DFT results

Crystal  Space group  System  measured  Method  Remark  Result
tetragonal barium zirconate (BaZrO$_{3}$)  I4/mcm  Pb at the Zr position, 1 out of 8  undoped BaZrO3 (Pm-3m): band gap 5.02 eV (powder, diffuse reflectance)  DD-PBE0  -  calculated widest gap in the density of states around E$_{F}$ 4.606 eV; calculated gap between the highest occupied and lowest unoccupied levels 4.606 eV
tetragonal Ba$_{4}$SbBiO  I4mm  S at the Sb position, 1 out of 5  -  r2SCAN+D4  -  calculated widest gap in the density of states around E$_{F}$ 0.993 eV; calculated gap between the highest occupied and lowest unoccupied levels 0.000 eV
tetragonal Sr$_{3}$AsClBr$_{2}$  P4/mmm  -  -  M11  -  calculated widest gap in the density of states around E$_{F}$ 6.572 eV; calculated gap between the highest occupied and lowest unoccupied levels 6.572 eV
hexagonal zinc telluride  P6$_{3}$mc  -  ZnTe (P63mc): band gap 2.3 eV (nanostructure, micro-photoluminescence of single nanowires at room temperature)  SOGGA11  -  calculated widest gap in the density of states around E$_{F}$ 1.852 eV; calculated gap between the highest occupied and lowest unoccupied levels 1.852 eV
rhombohedral NiSc$_{7}$Br$_{12}$  R$\bar{3}$  neutral Sc vacancy (next to 5 Br and 1 Ni), supercell size: 40 atoms  -  PBEsol0  doubtful  calculated widest gap in the density of states around E$_{F}$ 1.115 eV; calculated gap between the highest occupied and lowest unoccupied levels 1.115 eV
cubic strontium aluminum niobate (Sr$_{2}$AlNbO$_{6}$)  Fm$\bar{3}$m  Zn at the Al position, 1 out of 4  -  r2SCAN meta-GGA  -  calculated widest gap in the density of states around E$_{F}$ 3.161 eV; calculated gap between the highest occupied and lowest unoccupied levels 0.000 eV
cubic CoLiC$_{4}$O$_{4}$  P$\bar{4}$3m  -  -  AM05  -  calculated widest gap in the density of states around E$_{F}$ 4.044 eV; calculated gap between the highest occupied and lowest unoccupied levels 4.044 eV
monoclinic Sr$_{3}$Li$_{4}$Ge$_{2}$N$_{6}$  C2/m  C at the N position (5-fold site), 1 out of 18  -  HSE06 hybrid DFT  -  calculated widest gap in the density of states around E$_{F}$ 1.661 eV; calculated gap between the highest occupied and lowest unoccupied levels 1.538 eV; M$_{tot}$ per cell 1 Bohr magnetons; maximum atom-resolved spin moment 0.470 Bohr magnetons
tetragonal InAg$_{5}$F$_{8}$  I$\bar{4}$  neutral O at an interstitial site, supercell size: 28 atoms  -  HSE06 hybrid DFT  -  calculated widest gap in the density of states around E$_{F}$ 1.337 eV; calculated gap between the highest occupied and lowest unoccupied levels 1.337 eV; M$_{tot}$ per cell 2 Bohr magnetons; maximum atom-resolved spin moment 0.898 Bohr magnetons
orthorhombic SbAsTe$_{3}$  Pnma  Cl at the Te position (next to 1 As and 2 Sb), 1 out of 24  -  r2SCAN+D4  -  calculated widest gap in the density of states around E$_{F}$ 0.294 eV; calculated gap between the highest occupied and lowest unoccupied levels 0.000 eV
tetragonal strontium molybdate  -  -  -  HISS  -  calculated widest gap in the density of states around E$_{F}$ 6.253 eV; calculated gap between the highest occupied and lowest unoccupied levels 6.253 eV
triclinic Zn$_{3}$Cd$_{3}$STe$_{5}$  P1  neutral Te vacancy (site 5 of 5), supercell size: 24 atoms  -  HSE06 hybrid DFT  -  calculated widest gap in the density of states around E$_{F}$ 1.608 eV; calculated gap between the highest occupied and lowest unoccupied levels 1.608 eV